Calculated properties

* tetragonal SnFeMn$_2$ (#123): r²SCAN magnetic moment 0.00 μB per atom [lab value: SnFeMn2 (alloy, P63/mmc): saturation moment per atom = 1.045 μB (5 K, neutron powder diffraction)]
* monoclinic Fe$_2$Co$_3$Ca$_3$O$_{12}$ (#6): r2SCAN+U magnetic moment 0.65 μB per atom
* Sr2ZnSiS5 (Pnma): r²SCAN magnetic moment 0.00 μB per atom
* RhTiS3 (P21/c): r2SCAN+rVV10 magnetic moment 0.00 μB per atom
* orthorhombic PtIr$_3$Mn$_2$Cr$_2$ (#25): r²SCAN magnetic moment 0.00 μB per atom
* hexagonal Fe$_6$Mn (#187): r²SCAN magnetic moment 2.73 μB per atom
* rhombohedral Nb$_2$ScZnN$_5$ (#160): r²SCAN magnetic moment 0.00 μB per atom
* Mg2Ni2AlRuO8 (Cmm2): r2SCAN+U magnetic moment 0.00 μB per atom
* Ba3V2O7 (I4/mmm): r²SCAN (remark: the magnetic order is undecided) magnetic moment 0.17 μB per atom
* GdSc3O6 (Ia-3): r²SCAN (remark: the magnetic order is undecided) magnetic moment 0.70 μB per atom
* hexagonal Nb$_3$N$_2$ (#194): r²SCAN magnetic moment 0.00 μB per atom
* monoclinic Rh$_2$PtSe$_5$ (#12): r2SCAN+rVV10 magnetic moment 0.00 μB per atom
* Pd2Ir2S5 (Pc): r2SCAN+rVV10 magnetic moment 0.00 μB per atom
* monoclinic NbSbSe$_4$ (#15): r2SCAN+rVV10 magnetic moment 0.00 μB per atom
* orthorhombic Sn$_2$InV$_9$ (#63): r²SCAN magnetic moment 0.00 μB per atom
* BaHfAg4 (Cmmm): r²SCAN (remark: the magnetic order is undecided) magnetic moment 0.10 μB per atom